First-principles data

LiH2N in I-4, #82 (pressurized to 2 GPa) was studied in r²SCAN, where its calculated energy gap equals 4.2 eV.
Within DFT-LDA, EuCuO2 in R-3m, #166 is found to have a calculated energy gap of 0.0 eV.
Ba3Al2HfO8 in Cm was studied in HSE, where its calculated energy gap equals 4.3 eV.
CsSnClI2 in Pmmm, #47 (uniaxial [010] strain of -0.5%) was studied in LAK, where its calculated energy gap equals 2.1 eV.
WMo3Te8 in Pmm2, #25 (uniaxial [100] strain of +1%) was studied in HSE06@PBE, where its calculated energy gap equals 1.1 eV.
KAl2Ga in F-43m, #216 was studied in SCAN, where its calculated energy gap equals 0.0 eV.
SnGeSi6O16 in C2, #5 (biaxial ε∥ = -1%, (010) plane) was studied in LAK, where its calculated energy gap equals 4.7 eV.
Hf2ZrTiO8 in Pmm2, #25 (uniaxial [100] strain of -1.5%) was studied in GGA-PBE, where its calculated energy gap equals 2.2 eV.
AlIn2GaO6 in P-6m2, #187 was studied in HSE, where its calculated energy gap equals 3.2 eV.
Within GGA-PBE, InScO3 in R3c is found to have a calculated energy gap of 2.7 eV.
Within HSE03, Cs2Ni2Cl3I3 in Cm, #8 (ferromagnetically ordered) is found to have a calculated energy gap of 2.6 eV.
CdB2CGe in Ima2, #46 (pressurized to 9 GPa) was studied in GGA-PBE, where its calculated energy gap equals 0.0 eV.
BaHfS3 in Pm-3m, #221 was studied in B3LYP, where its calculated energy gap equals 1.9 eV.
Within r²SCAN, LaLuAl2O6 in R32, #155 (biaxial ε∥ = -2.4%, (0001) plane) is found to have a calculated energy gap of 5.3 eV.
Within HSE06@PBE, TaNbO5 in Pmm2, #25 (+1.2% shear, axes [100] and [010]) is found to have a calculated energy gap of 3.9 eV.
Within LDA (VWN), a two-dimensional (2D) nanosheet of InSbSeTe2 is found to have a calculated energy gap of 0.5 eV.
Ag2In in P63/mmc was studied in WC, where its calculated energy gap equals 0.0 eV.
Within GGA-PBEsol, Mn in Fm-3m, #225 is found to have a calculated energy gap of 0.0 eV. Measurements on Mn (phase not stated) find a band gap of 0 eV (a metal, no gap).
Within GGA-PBE, Sn5S4Se in I4/mmm, #139 is found to have a calculated energy gap of 0.0 eV. Experimentally, SnS0.8Se0.2 (alloy, orthorhombic, Pnma) has a smallest direct gap of 1.2 eV (film, UV-Vis transmission).
Al2PAs in P3m1, #156 was studied in GGA-PBEsol, where its calculated energy gap equals 1.5 eV.
HfSiC2 in P6_3mc, #186 (pressurized to 6 GPa) was studied in HSEsol, where its calculated energy gap equals 1.7 eV.
NbWO5 in I4mm, #107 (in the unit cell of ZrWO5) was studied in GGA-PBEsol, where its calculated energy gap equals 0.0 eV.
Mo3ReS6Se2 in P3m1, #156 (+4.5% shear, axes [1-100] and [11-20]) was studied in DFT-LDA, where its calculated energy gap equals 0.0 eV.
PbGe in P6_3mc, #186 (biaxial ε∥ = +0.75%, (11-20) plane) was studied in rVV10, where its calculated energy gap equals 0.0 eV.
Within WC, NaEuZn2 in P4/mmm, #123 (pressurized to 1.5 GPa) is found to have a calculated energy gap of 0.0 eV.
RuAl in P2_13, #198 was studied in rev-vdW-DF2, where its calculated energy gap equals 0.0 eV. As measured, RuAl (Pm-3m) has a band gap of 0 eV (metallic, no gap).
Within WC, Zn5Ga in P-6m2, #187 is found to have a calculated energy gap of 0.0 eV.
Within LDA (VWN), In2O2ClBr in Pmm2, #25 (+2.25% shear, axes [100] and [001]) is found to have a calculated energy gap of 1.9 eV.
Within GGA-PBEsol, a two-dimensional (2D) nanosheet of Al2BN3 (+2% in-plane biaxial strain) is found to have a calculated energy gap of 3.2 eV.
PbSiC2 in P3m1, #156 was studied in GW (G0W0 from PBE), where its calculated energy gap equals 0.9 eV.
MgZnSe2 in R-3m, #166 was studied in LDA (VWN), where its calculated energy gap equals 0.2 eV.
SiGe in P-6m2, #187 (biaxial ε∥ = +0.8%, (0001) plane) was studied in PBE0, where its calculated energy gap equals 1.6 eV. In experiments on Si0.5Ge0.5 (alloy, amorphous), the optical gap is 1.43 eV (film, hydrogenated a-Si,Ge:H, about 50 at.% Ge, magnetron sputtered, Tauc plot).